{"formula": "wollastonite-type calcium metagermanate", "experiment": "volume 14.31 Å³/atom (diffraction)", "xc": "DFT-r2SCAN", "volume [Å³ per atom]": 14.5}
{"formula": "orthorhombic chromium(III) vanadate", "experiment": "volume 11.38 Å³/atom (diffraction)", "xc": "r2SCAN+U", "volume [Å³ per atom]": 11.5}
{"formula": "HoZnAsO", "sg": "P4/nmm", "xc": "r2SCAN+rVV10", "volume [Å³ per atom]": 16.7}
{"formula": "ZnGaPS", "sg": "R3m", "xc": "r2SCANh", "volume [Å³ per atom]": 19.9}
{"formula": "orthorhombic GaTa", "sg": "Pnma, No. 62", "xc": "DFT-r2SCAN", "volume [Å³ per atom]": 16.2}
{"formula": "cubic AlCr4S8", "sg": "F-43m, No. 216", "xc": "DFT-r2SCAN", "volume [Å³ per atom]": 18.5}
{"formula": "trigonal N2V3", "sg": "P31m, No. 157", "xc": "DFT-r2SCAN", "volume [Å³ per atom]": 9.7}
{"formula": "InAl(BO3)2", "sg": "R-3", "xc": "HSEsol", "volume [Å³ per atom]": 8.9}